Formula & Space group & System & expt. & Theory & Result \\
\hline
YSb3S6 & P21/m & - & - & AMSET without the carriers' screening of phonons (r2SCAN's bands fitted to HSE06's, with spin-orbit coupling) & n-type carrier mobility at 600 K computed with AMSET 9 cm²/(V s); (S²σ)_max (n-type, T = 600 K, AMSET) 3.4 μW/(cm K²); Seebeck coefficient calculated with AMSET at 600 K and an electron concentration of 10¹⁹ cm⁻³ -352 μV/K; maximum figure of merit zT under electron doping at 600 K using an assumed lattice thermal conductivity 0.18; AMSET-calculated n-type mobility at 600 K along the axis with the second-highest mobility 9 cm²/(V s); polar optical phonon scattering rate of electrons in the pure crystal at 600 K 300.5 per ps \\
monoclinic O$_{11}$Sr$_{4}$V$_{4}$ & C2/m, no. 12 & - & - & DFT-r2SCAN & average volume per atom 13 Å³/atom \\
monoclinic Al$_{2}$Cu$_{2}$SeTe$_{3}$ & C2, no. 5 & - & - & DFT-HSE06 & formation energy from the elements -0.6 eV atom⁻¹ \\
orthorhombic PbPdTl & Fmmm, no. 69 & - & - & DFT-r2SCAN & volumetric mass density 12.39 g/cm3; formation energy ΔE$_{cp}$ relative to the most competing phases 5 meV/atom; cohesion energy 3.18 eV atom⁻¹; total DOS at the Fermi energy 0.38 per eV per atom \\
tetragonal Mg$_{3}$Te$_{4}$Zn & I$\bar{4}$2m, no. 121 & - & - & r2SCAN+rVV10 with independent particles and G0W0's gap & Abbe coefficient 15.7; spread of the absorption onset energy E$_{onset}$ between polarisations 0.00 eV; high-frequency dielectric constant ε$_{∞}$ in the independent-particle approximation 5.17; photovoltaic efficiency limit for an absorber thickness of 30 nm 0.1 %; α(589 nm) 0.00 per μm \\
monoclinic Hf$_{3}$O$_{8}$Sn & P2, no. 3 & temperature: 300 & - & DFT-HSE06 & HSE06 lattice thermal conductivity κ$_{lat}$ in the c direction at room temperature from the phonon Boltzmann equation 13.61 W m-1 K-1 \\
3R-CuFeO$_{2}$ & - & - & volume 11.41 Å³/atom (diffraction) & r2SCAN+U & average volume per atom 11 Å³/atom \\
InAs4Te7 & P-3m1 & - & - & r2SCAN+rVV10 & total magnetic moment per atom 0.0 μB/atom \\
cubic ScTe & Fm$\bar{3}$m, no. 225 & - & ScTe (P63/mmc): volume 24.71 Å³/atom (293 K, diffraction) & r2SCAN+rVV10 & average volume per atom 25 Å³/atom \\
trigonal Cu$_{2}$GaInO$_{4}$ & P$\bar{3}$m1, no. 164 & - & - & phonons at Γ and the response to a field (r2SCAN) & zero-frequency dielectric constant ε(0) given to AMSET 9.5; effective PO phonon energy ħω_PO 62 meV \\
scheelite-type KO$_{4}$Re & - & - & - & DD-RSH-CAM with spin-orbit coupling & computed E$_{g}$^dir − E$_{g}$ (DD-RSH-CAM) 0.00 eV \\
tetragonal RuZr$_{3}$(301) surface & I$\bar{4}$2m, no. 121 & - & - & DFT-r2SCAN & specific surface energy 1.8 J/m2 \\
trigonal Fe$_{4}$K$_{2}$O$_{7}$ & P$\bar{3}$1m, no. 162 & - & - & Boltzmann equation in the hybrid HSE06 & off-diagonal share of the lattice thermal conductivity at room temperature in an HSE06 BTE calculation 11.96 %; average phonon broadening relative to mode frequency at room temperature from the BTE with the HSE06 hybrid functional 3.04 % \\
trigonal FeHfI$_{6}$ & P$\bar{3}$1c, no. 163 & - & - & DFT-HSE06 & computed E$_{g}$^dir 2.86 eV \\
trigonal Al$_{4}$Fe$_{3}$Mn$_{2}$ & P$\bar{3}$m1, no. 164 & - & - & DFT-PBEsol & mean linear thermal expansion coefficient at room temperature (full QHA, PBEsol) 21.7 10⁻⁶/K; degree of cancellation of the positive part of the thermal expansion by negative-γ phonon modes at room temperature with the PBEsol functional 0.00 % \\
Mg4TeSe2S & P-4m2 & - & - & perturbation theory (r2SCAN) & high-frequency dielectric constant ε$_{∞}$ used in the AMSET calculation 4.4 \\
orthorhombic O$_{3}$SrZn$_{2}$ & P2$_{1}$2$_{1}$2$_{1}$, no. 19 & temperature: 300 & - & Boltzmann equation in PET-MAD, on a structure that the potential relaxed and DFT didn't & relative coherence contribution to the lattice thermal conductivity at room temperature (BTE, machine-learned potential) 29.00 %; relative weight of the four-phonon channel in the scattering of phonons that carry heat, from MLIP-based Boltzmann transport at room temperature 11.0 %; phonon mean free path at which the normalized cumulative κ$_{L}$ reaches 0.5 (BTE with an MLFF, T = 300 K) 6.2 nm; phonon thermal conductivity along a at room temperature from the BTE with MLIP force constants 2.20 W m-1 K-1; κ$_{ph}$,b (300 K, MLIP + BTE) 1.27 W m-1 K-1; lattice thermal conductivity along [001] at room temperature obtained by solving the BTE with MLIP force constants 1.27 W m-1 K-1 \\
AlB2-type Si$_{2}$Y & - & - & - & r2SCAN+rVV10 & total magnetic moment per atom 0.0 μB/atom \\
Ag2CdSiTe2Se2 & C2 & - & - & DFT-r2SCAN & formation energy from the elements -0.3 eV atom⁻¹ \\
tetragonal GeIn$_{2}$N$_{4}$Zn & I$\bar{4}$2m, no. 121 & - & - & AMSET without the carriers' screening of phonons (r2SCAN's bands fitted to HSE06's, with spin-orbit coupling) & fraction of electron scattering due to polar phonons in the pure crystal at 900 K 97 %; n-type power factor anisotropy at 900 K (AMSET, best-axis peak over worst-axis value at the same doping) 1.0; peak n-type thermoelectric power factor S²σ at 900 K along the most favorable axis, from AMSET 6.0 μW/(cm K²); n-type electrical conductivity from AMSET at a carrier density of 10¹⁹ cm⁻³ and T = 900 K 149 S/cm; AMSET carrier mobility at an n-type doping level of 10¹⁹ cm⁻³ and T = 900 K 93 cm²/(V s) \\
hexagonal HoMn$_{2}$ & P6$_{3}$/mmc, no. 194 & - & - & DFT-r2SCAN & α$_{sol}$ (flat surface) 46 %; luminous transmittance in daylight (10 nm film) 30 %; localised surface plasmon Q factor (−ε$_{1}$/ε$_{2}$) for 633 nm light 0.09; R(633 nm) 53 %; mean imaginary relative permittivity ε″ due to interband transitions in the 800–2500 nm range 35.0; ⟨σ$_{abs}$⟩/V over the 700–1350 nm band for a small sphere in H₂O 5.4 μm² per μm³ \\
tetragonal S$_{4}$SiZn$_{2}$(100) surface & I$\bar{4}$2m, no. 121 & - & - & DFT-r2SCAN & specific surface energy 0.5 J/m2 \\
Sc4Rh & I4/m & - & - & r2SCAN+rVV10, from the optical spectrum & plasma frequency of the Drude term 2.46 eV \\
chalcopyrite As$_{2}$CdSn & - & - & Young's modulus 75 GPa & DFT-r2SCAN & elastic shear modulus 26 GPa; E 67 GPa \\
orthorhombic Ge$_{2}$Ni$_{4}$Y & Pnma, no. 62 & - & - & DFT-r2SCAN & elastic shear modulus 42 GPa; E 114 GPa \\
rhombohedral La$_{4}$O$_{12}$Ti$_{3}$ & R$\bar{3}$, no. 148 & - & optical gap 3.9 eV (at an unstated temperature, from a diffuse-reflectance Tauc plot, on a powder) & DFT-HSE06 & computed E$_{g}$^dir 4.57 eV; computed band-gap energy (incl. SOC) 4.55 eV \\
monoclinic I$_{4}$O$_{3}$W$_{2}$(100) surface & C2/m, no. 12 & - & - & r2SCAN+rVV10 & workfunction 5.1 eV \\
Sc5Ru3 & P63/mcm & - & - & DFT-r2SCAN & total magnetic moment per atom 0.0 μB/atom \\
CaMgGeO4 & Pnma & - & - & DFT-HSE06 & formation energy from the elements -2.5 eV atom⁻¹ \\
orthorhombic InSn$_{3}$Y$_{2}$ & Cmmm, no. 65 & - & - & optB86b-vdW & total magnetic moment per atom 0.0 μB/atom \\
orthorhombic AlSb$_{3}$Sr$_{3}$ & Cmce, no. 64 & - & density 4.58 g/cm³ (orthorhombic, calculated from the unit cell, X-ray diffraction) & r2SCAN+rVV10 & volumetric mass density 4.56 g/cm3; formation energy ΔE$_{cp}$ relative to the most competing phases -25 meV/atom; cohesion energy 3.64 eV atom⁻¹ \\
monoclinic CaO$_{6}$Sr$_{2}$W & P2$_{1}$/c, no. 14 & - & - & HSE06, on the structure from r2SCAN & ε$_{∞}$ (HSE06) 3.78 \\